DFT results

Within GGA-PBEsol, Li4SO3H4 (Pm) (remark: doubtful: the cell and its end members may not have kept one structure) is found to have an energy of mixing from LiOH and LiSH in the Ama2 structure of 29.79 meV/atom.
Within HSE, ScHfS (P4/nmm, no. 129) is found to have a formation energy of -1.27 eV per atom.
Within r²SCAN, Ba3MoO6 (C2/m, no. 12) is found to have a static dielectric constant of 36.5.
Within GGA-PBEsol, HfTaW2Si2 (Fmm2, no. 42) is found to have a formation energy of -0.42 eV per atom.
Within SCAN, MgAs2 (P2_1/m, no. 11) is found to have a calculated band gap of 0.00 eV.
Within HSE, ZrSc5C3 (Cm, no. 8) is found to have a volume of 17.4 Å³ per atom.
Within HSE, CdSnSe (P3m1) (remark: without LO-TO splitting) is found to have a highest zone-center phonon frequency of 139 cm⁻¹.
VHfWC3 (P-3m1, no. 164) was studied in LDA, where its density of states within about 0.4 eV of the Fermi level equals 0.412 states/eV per atom.
Within WC, RbAgSeTe2 (C2/c, no. 15) is found to have a density of states within about 0.4 eV of the Fermi level of 0.272 states/eV per atom.
BeMn3Te4 (Cm, no. 8) was studied in PBEsol+DMFT, where its largest lasting moment of a d shell in the paramagnet equals 4.743 μB and its largest instantaneous moment of a d shell equals 4.769 μB.
Within PET-MAD-S 1.6 (machine-learned potential), ordered SiTe1.5S0.5 (C2, no. 5) is found to have a mean lattice thermal conductivity at 300 K of 3.678 W/(m K) and a mean lattice thermal conductivity at 300 K with a single isotope of each element of 3.784 W/(m K).
wolframite NiWO4 was studied in HSE (remark: not the ground state), where its largest spin moment on one atom equals 1.757 μB. Experiment gives it an ordered moment of 2.25 μB (for Ni, by neutron diffraction, on a single crystal).
Within MACE-MPA-0 (machine-learned potential), YMnIr2Al (I-4m2) (remark: not the ground state) is found to have a bulk modulus of 126 GPa.
Within HISS, ZrMo2N3 (P4/nmm, no. 129) is found to have a density of states within about 0.4 eV of the Fermi level of 0.392 states/eV per atom.
Within HSE06+D3, solid hydrogen peroxide (HO) (P4_12_12, no. 92) (pressurized to 6 GPa) is found to have a calculated band gap of 7.41 eV.
Ca4Au2AsP (P2/m) was studied in HSE, where its calculated band gap equals 0.38 eV.